Computed values

With RPBE, we obtain for yttrium oxide [R-3c] (compare: structure) a volume in RPBE of 15.15 Å³ per atom and a formation energy in RPBE of -3.359 eV per atom. As measured, Y2O3 (C) has a formation enthalpy of -1905.3 kJ/mol (298 K). As measured, Y2O3 (Ia-3) has a volume of 14.81 Å³/atom (diffraction).

With G0W0@r2SCAN, before the exciton, we obtain for potassium germanium chloride [P21/m] a calculated band gap by G0W0, before the exciton of 6.01 eV.

With DFT (r2SCAN), we obtain for Ti3O [Immm] a magnetic moment of 0.00 μB per atom.

Calculations on TaOCl2 [C2/m] with hybrid DFT (HSE06) yield a calculated least direct gap of 1.93 eV.

Calculations on LaMn2O5(OH) [Cm] with r2SCAN+rVV10 yield a magnetic moment of 0.00 μB per atom.

With PBEsol+U, we obtain for Ni2BaF6 [Fm-3m] a strongest infrared line of 461 cm⁻¹, a strength of the strongest infrared line of 1151 km/mol per formula unit, a strength per volume of all the infrared lines of 16.77 km/mol per Å³, a share of the strongest infrared line in the strength of all of 54 % and a highest vibration at Γ, without the longitudinal shift of 552 cm⁻¹.

Calculations on ordered Mg0.25Zn0.75Te [P-43m] with DFT (r2SCAN) yield a magnetic moment of 0.00 μB per atom.

With hybrid DFT (HSE06), we obtain for ZrCdTl2Se4 [I-42m] a calculated band gap of 1.73 eV.